First-principles data

When orthorhombic Ca2 F1 P1 (space group Pmmn, No. 59) is calculated with SevenNet-l3i5 (machine-learned potential), the atomic volume is 22.0 A^3/atom. When tetragonal Ac1 Br1 S1 (space group P4/nmm, No. 129) (under uniaxial strain of +1.2% in the [001] direction) is calculated with PBEsol, the atomic volume is 30.9 A^3/atom. We ran r2SCAN+D3(BJ) on trigonal S1 Se5 Ti3 (space group P3m1, No. 156) and found that its atomic volume is 21.4 A^3/atom. We ran PBEsol+D3(BJ)-ATM on tetragonal Br4 Cu2 Zn1 (space group P-42m, No. 111) (4.5 GPa) and found that its atomic volume is 21.0 A^3/atom. We ran SOGGA11 on monoclinic As1 Mg2 Pd3 (space group C2/m, No. 12) and found that its atomic volume is 16.2 A^3/atom. We ran LDA on tetragonal Ga4 P3 Sb1 (space group I-42m, No. 121) and found that its atomic volume is 21.4 A^3/atom. We ran PBEsol on rhombohedral Al4 As7 In4 N1 (space group R3m, No. 160) (1 GPa) and found that its atomic volume is 23.3 A^3/atom. When tetragonal Ir1 La1 Sn3 (space group I4mm, No. 107) is calculated with r²SCAN, the atomic volume is 25.3 A^3/atom. When hexagonal Ga1 Hf1 Pt2 (space group P63/mmc, No. 194) is calculated with r²SCAN, the atomic volume is 17.0 A^3/atom. When tetragonal Mo1 Pt3 (space group P4/mmm, No. 123) is calculated with PET-OMAD-S (machine-learned potential), the atomic volume is 15.0 A^3/atom. We ran PBEsol on orthorhombic manganese aluminum (MnAl) (space group Cmcm, No. 63) and found that its atomic volume is 13.1 A^3/atom. We ran rev-vdW-DF2 on trigonal Ge3 S4 Se2 (space group P3m1, No. 156) and found that its atomic volume is 21.1 A^3/atom. When tetragonal Cu1 Ru2 Ta1 (space group I-4m2, No. 119) is calculated with MACE-MPA-0 (machine-learned potential), the atomic volume is 14.3 A^3/atom. When SrGa2O4 (P21/c) is measured, the volume is 14.42 Å³/atom (diffraction). We ran SevenNet-0+D3(BJ) (machine-learned potential) on SrGa2O4 (space group P21) and found that its atomic volume is 14.6 A^3/atom. When monoclinic C2 Cr1 N4 Nb4 V1 (space group Cm, No. 8) (under biaxial strain of +1.5% in the (100) plane) is calculated with HSE06, the atomic volume is 10.2 A^3/atom. Experiment gives Ni2P (P-62m) a volume of 11.17 Å³/atom (diffraction). When cubic dinickel phosphide (Ni2P) (space group Fm-3m, No. 225) is calculated with r²SCAN, the atomic volume is 11.7 A^3/atom. Experimentally, unstrained GeO2 (P3121) has a volume of 13.54 Å³/atom (298 K, diffraction). We ran r2SCAN+D3(BJ) on quartz-type germanium oxide (under biaxial strain of +3% in the (0001) plane) and found that its atomic volume is 13.9 A^3/atom. When triclinic Cd2 Mg2 S3 Se1 (space group P1, No. 1) is calculated with OFR2, the atomic volume is 23.4 A^3/atom. When monoclinic Br2 Cd1 Cl1 Rb1 (space group P21/m, No. 11) (under biaxial strain of +1.5% in the (001) plane) is calculated with r²SCAN, the atomic volume is 33.1 A^3/atom. We ran r2SCAN+D3(BJ) on GaVO4 (space group Cmcm) and found that its atomic volume is 11.3 A^3/atom. When AgAuCd2Ga2Te6 (space group P1) is calculated with r²SCAN, the atomic volume is 32.0 A^3/atom. We ran mBEEF on rhombohedral Cd1 Mg1 Pd3 Si1 (space group R3m, No. 160) and found that its atomic volume is 15.9 A^3/atom. In experiments on RbTaO3 (C2/m), the volume is 16.53 Å³/atom (diffraction). We ran LDA on RbTaO3 (space group Pm-3m) and found that its atomic volume is 12.7 A^3/atom. When tetragonal Ga1 Mn2 Ta1 (space group P4/mmm, No. 123) is calculated with HSE06 (remark: doubtful), the atomic volume is 16.0 A^3/atom. When tetragonal Ta3 Ti1 (space group P4/mmm, No. 123) is calculated with PBEsol, the atomic volume is 17.3 A^3/atom. We ran rVV10 on tetragonal As1 Ga1 Se4 (space group P-42c, No. 112) and found that its atomic volume is 30.0 A^3/atom. Experiment gives GeTe (Fm-3m) at ambient pressure a volume of 27.27 Å³/atom (diffraction). When rhombohedral germanium(II) telluride (2 GPa) is calculated with HSE06, the atomic volume is 26.2 A^3/atom. We ran r2SCAN+rVV10 on tetragonal Pb2 Se1 Te1 (space group P4/nmm, No. 129) and found that its atomic volume is 31.7 A^3/atom. In the lab, SiS2 (I-42d) shows a volume of 21.34 Å³/atom (diffraction). We ran r2SCAN+rVV10 on CdI2-type silicon(IV) sulfide and found that its atomic volume is 18.3 A^3/atom. We ran MACE-MPA-0 (machine-learned potential) on monoclinic As1 Bi1 P1 Sb1 Ti4 (space group P2/m, No. 10) and found that its atomic volume is 19.1 A^3/atom. We ran HSE06 on rhombohedral Pb3 S2 Se3 Sn2 (space group R3m, No. 160) and found that its atomic volume is 27.4 A^3/atom. When orthorhombic Al4 Ca1 Pb2 Pt2 Sr1 (space group Amm2, No. 38) is calculated with PBEsol, the atomic volume is 22.1 A^3/atom.